Crystal & Symmetry & System & experiment & Functional & Remark & Result \\
\hline
anatase TiO$_2$ & - & (001) plane strained biaxially by -1% & unstrained TiO2 (I41/amd): volume = 12.01 Å³/atom (diffraction) & WC & - & volume 11.3 Å³ per atom \\
La$_2$Ni$_4$ZnAl$_3$ & P$\bar{4}$m2 & - & - & r2SCAN & - & formation energy -0.47 eV per atom \\
TiCr$_2$AlC$_2$ & P6$_3$/mmc & +1% uniaxial strain parallel to [0001] & - & PBEsol & - & mean transverse strain -0.299 % \\
ZrNi2P2 & I4/mmm & - & - & WC & - & density of states within about 0.2 eV of the Fermi level 0.378 states/eV per atom \\
Zr2Ru3NiSi2Ge & Amm2 & - & - & PET-OMat-S (machine-learned potential) & - & formation energy -0.62 eV per atom \\
SrMg$_2$NiF$_8$ & P2/m & ↑↑ spin arrangement & - & M05 & - & largest spin moment on one atom 1.775 μB \\
LiLaS$_2$ & R$\bar{3}$m & - & - & HSE06 & - & lowest optical phonon at the zone centre (negative if imaginary) 85.99 cm⁻¹ \\
TiMoReSe6 & Cm & -3.6% biaxial strain in the (010) plane & - & vdW-DF3-opt1 & - & density of states within about 0.2 eV of the Fermi level 0.255 states/eV per atom \\
LuInS$_3$ & Cmc2$_1$ & same cell size and shape as ScInS$_3$ & - & rev-vdW-DF2 & - & onset of strong absorption (10 per μm) 2.866 eV; reflectance at 589 nm 25.74 %; refractive index at 589 nm 3.058; extinction coefficient at 589 nm 0.077; refractive index at 193 nm 2.263; extinction coefficient at 193 nm 1.793 \\
KTlZn$_2$P$_2$ & P$\bar{3}$m1 & same cell size and shape as RbTlZn$_2$P$_2$ & - & PET-OMat-S (machine-learned potential) & - & elastic constant C44 9.61 GPa; Poisson's ratio (Hill average) 0.262; longitudinal speed of sound in a polycrystal 3.514 km/s; transverse speed of sound in a polycrystal 1.995 km/s; elastic Debye temperature 223.8 K \\
In$_2$AlPAs$_2$ & P3m1 & - & - & PET-OMat-S+D3(BJ) (machine-learned potential) & - & formation energy -0.23 eV per atom \\
GeSn$_{11}$ & P31m & +4.5% shear deformation between [0001] and [1$\bar{1}$00] & - & SCAN & - & density of states within about 0.4 eV of the Fermi level 0.096 states/eV per atom \\
LuAgCuAl & F$\bar{4}$3m & - & - & HSE06 & - & calculated band gap 0.00 eV \\
K$_2$PbMnV$_2$O$_8$ & P$\bar{3}$m1 & - & - & N12 & doubtful & hole mass (harmonic mean over directions) 6.851 m_e \\
ordered Cd$_{0.2}$Zn$_{0.8}$Se & I4/mmm & - & - & HSE06 & - & density of states within about 0.2 eV of the Fermi level 0.162 states/eV per atom \\
VMo$_2$ & P2$_1$/m & - & - & PET-OMat-S (machine-learned potential) & - & lowest optical phonon at the zone centre (negative if imaginary) 135.0 cm⁻¹ \\